Formula, Space group, Case, observed, Functional, Remark, Calculated band-gap energy [eV]
alpha″-Fe8N, -, -, -, PBE, -, 0.00
LiAl7Si2N10, P21, -, -, r²SCAN, -, 4.67
SrCaGaSbO6, R3, -, -, HSE06, -, 3.71
ScVB4, Cmmm, -, -, r²SCAN, -, 0.00
NaNbN2, Pna21, -, -, r2SCAN+rVV10, -, 2.68
CaTiN2, Pmmn, -, -, HSE06, -, 1.80
KP2N3F2, Pnc2, -, -, HSE06, -, 6.34
InNbTe2, P-6m2, -, -, vdW-DF3-opt2, -, 0.00
KBa2NbS4F2, P-1, -, -, DD-r2SCANH with spin-orbit coupling, -, 4.30
SrB2C2, I4/mcm, start: HSE06, -, GW (G0W0@HSE06), -, 1.07
Cr2Se3, R-3c, -, -, HSE06, -, 0.49
monoclinic copper germanium sulfide, Cc, -, "band gap 1.65 eV (powder, 295 K, quantum-efficiency edge)", an optimally tuned hybrid with spin-orbit coupling, -, 1.39
AgGaGeSe4, I-4, -, "Ag0.5Ga0.5Ge0.5Se2 (alloy, I-42d): band gap 1.86 eV", r²SCAN, -, 1.61
SnP2Se6, R3, -, -, HSE06, -, 1.18
Ti2MoGa, Cmcm, -, -, r²SCAN, -, 0.00
NaTl2ScI6, Fm-3m, -, -, HSE06, -, 3.23
ZnGeAsP, Pmc21, -, -, HSE06, -, 0.49
Ba(SeH)2, Pnma, -, -, r2SCAN+rVV10, -, 3.12
Ca2HgAsP, Cmc21, -, -, HSE06, -, 1.11
Ho3TaO7, C2221, -, -, HSE06, 4f levels left out, 5.11
Cs3Zr4Se8, R-3m, -, -, r2SCAN+rVV10, -, 0.00
SrMo2N2, P-3m1, -, -, PBEsol, -, 0.00
LiCaMgGa, F-43m, -, -, PBEsol, -, 0.00
Na2Mg(PO4)F, Pbcn, -, -, HSE06, -, 6.78